ZrICl in Cm by vdW-DF3-opt1 → volume 27.8 Å^3/atom
Nb7Ru in I4/mmm by r²SCAN → volume 17.3 Å^3/atom
MoWRe2S4Te4 in Cm by r²SCAN+D3(BJ) → volume 21.6 Å^3/atom
Cs4Cl3Br in I4/mmm by MACE-MPA-0 (machine-learned potential) → volume 45.2 Å^3/atom
CoRu3Cu3 in Imm2 by r²SCAN → volume 12.6 Å^3/atom
BaNb2O6 in C2/m by HSE → volume 15.6 Å^3/atom; vs experimental value: BaNb2O6 (P21/c): volume 13.86 Å³/atom (diffraction)
Cd3ZnSTe2Se in Pm by Stillinger-Weber (force field) → volume 28.4 Å^3/atom
AuTe2Cl in P1 by rVV10 → volume 29.4 Å^3/atom; vs experimental value: AuTe2Cl (Cmcm): volume 26.16 Å³/atom (diffraction)
Cs2IBr3F2 in I4mm by LDA → volume 31.7 Å^3/atom
MgHfAgZn in F-43m by PET-OMat-S (machine-learned potential) → volume 18.3 Å^3/atom
NbW2Pt2Si6 in Cm by PET-OMAD-S (machine-learned potential) → volume 14.3 Å^3/atom
Al4Se3STe2 in Cm by GGA-PBEsol → volume 27.1 Å^3/atom
PdAl2 in Fm-3m by PET-OMat-S (machine-learned potential) → volume 17.5 Å^3/atom
Sr2Na4SeS3 in Cm by GGA-PBEsol → volume 24.9 Å^3/atom
CdHg3S2Se2 in Amm2 by r²SCAN → volume 27.7 Å^3/atom
TiSe in Pnma by PET-OMat-S (machine-learned potential) → volume 17.6 Å^3/atom; vs experimental value: volume 17.56 Å³/atom (diffraction)
ZrRhPdAl in I-4m2 by PET-OMat-S (machine-learned potential) → volume 16.3 Å^3/atom
Ca6SnSiO2 in Pmma by SevenNet-l3i5+D3(BJ) (machine-learned potential) → volume 21.1 Å^3/atom
Tl2SeBr6 in I4/m by GGA-PBEsol → volume 29.8 Å^3/atom
Ag7Al3 in Pmm2 by PET-MAD-S 1.6 (machine-learned potential) → volume 16.8 Å^3/atom
Zr8Si in I4/mmm by MACE-MPA-0 (machine-learned potential) (remark: doubtful: it relaxed to a cell whose proportions differ from the given one's by over 8%) → volume 21.7 Å^3/atom
VRh in Cmmm by GGA-PBEsol → volume 13.2 Å^3/atom; vs experimental value: VRh (P4/mmm): volume 13.58 Å³/atom (diffraction)
Sc4AsTe2Se2 in C2/m by PET-OMAD-S (machine-learned potential) → volume 23.6 Å^3/atom
CoRhPtAl4 in C2/m by HSE → volume 14.0 Å^3/atom
Pd6NiIn5 in Immm by r²SCAN+rVV10 → volume 16.5 Å^3/atom
Zr2Ni7 in C2/m by r²SCAN → volume 12.6 Å^3/atom; vs experimental value: volume 12.76 Å³/atom (diffraction)
Ti4Ru6Bi2SbAs in Cm by r²SCAN → volume 16.9 Å^3/atom
Ti10PdPt in C2/m by HSE → volume 16.4 Å^3/atom
Ca2Sn2SeS3 in I4/mmm by PET-MAD-S 1.6+D3(BJ) (machine-learned potential) → volume 24.4 Å^3/atom
Li4Ti4Pt4Al3Ga in I4mm by GGA-PBEsol → volume 14.8 Å^3/atom
Ti3Fe in C2/m by r²SCAN → volume 14.8 Å^3/atom
Pt3Ir2Co in Cmmm by MACE-MPA-0 (machine-learned potential) → volume 14.6 Å^3/atom